First-principles data

At the r2SCAN meta-GGA level, the Ti-Co-Ga-Al compound Ti2Co4GaAl (#123) shows a ΔEf of -0.6 eV/atom.
At the r2SCAN meta-GGA level, the Y-Ir-Ga compound YIrGa (#62) shows a ΔEf of -0.9 eV/atom.
At the r2SCAN+rVV10 level, SrLa4Te5 (strontium lanthanum telluride) (#12) shows a ΔEf of -1.9 eV/atom.
At the r2SCAN+rVV10 level, Ge2S3I2 (#147) shows a ΔEf of -0.4 eV/atom.
According to r2SCAN meta-GGA, CrMn2GeN (#140) has a ΔEf of -0.4 eV/atom.
According to r2SCAN meta-GGA, Cr2Cu3Sb4 (chromium copper antimonide) (#194) has a ΔEf of 0.0 eV/atom.
According to r2SCAN meta-GGA, the Y-Ru-Zn compound Y3Ru2Zn (#123) has a ΔEf of -0.4 eV/atom.
At the r2SCAN meta-GGA level, the Sc-Rh-Ag-In compound Sc4RhAg2In (#166) shows a ΔEf of -0.5 eV/atom.
At the r2SCAN meta-GGA level, Pd8As2Te (#12) shows a ΔEf of -0.3 eV/atom.
According to r2SCAN+rVV10, CuGa2Cl8 (P21/c) has a ΔEf of -1.2 eV/atom.
According to r2SCAN meta-GGA, Cs2LiNd(BO3)2 (#57) has a ΔEf of -2.7 eV/atom.
Experimentally, Co2FeGa (Fm-3m) has a formation enthalpy of -103.2 kJ/mol (powder, 298 K, high-temperature direct synthesis calorimetry). At the r2SCAN meta-GGA level, the Co-Fe-Ga compound Co2FeGa (#123) shows a ΔEf of -0.2 eV/atom.
According to r2SCAN meta-GGA, Y8C3NS4 (#166) has a ΔEf of -1.7 eV/atom.
At the r2SCAN meta-GGA level, Zr3Ti2Sb3 (zirconium titanium antimonide) (#193) shows a ΔEf of -0.7 eV/atom.
According to r2SCAN+rVV10, C28H24N2O2S (#5) has a ΔEf of -0.1 eV/atom.
At the r2SCAN meta-GGA level, RaReO4 (radium rhenium oxide) (#88) shows a ΔEf of -2.3 eV/atom.
According to r2SCAN+rVV10, SbSAt (Pnma) has a ΔEf of -0.3 eV/atom.
At the r2SCAN+U level, Fr2UBr6 (francium uranium bromide) (#225) shows a ΔEf of -1.9 eV/atom.
At the r2SCAN+rVV10 level, C11H11ClN2Sn (#2) shows a ΔEf of -0.1 eV/atom.
According to r2SCAN+rVV10, Ce4C2Br5 (#71) has a ΔEf of -1.6 eV/atom.
According to r2SCAN+U+rVV10, CaMn(HAsO4)2·2H2O (#2) has a ΔEf of -1.6 eV/atom.
According to r2SCAN meta-GGA, Y12Ni6Sb (yttrium nickel antimonide) (#204) has a ΔEf of -0.4 eV/atom.
According to r2SCAN meta-GGA, the Hf-V-Mo compound HfV5Mo6 (#71) has a ΔEf of -0.1 eV/atom.
At the r2SCAN meta-GGA level, YIn2Sn (P4/mmm) shows a ΔEf of -0.5 eV/atom.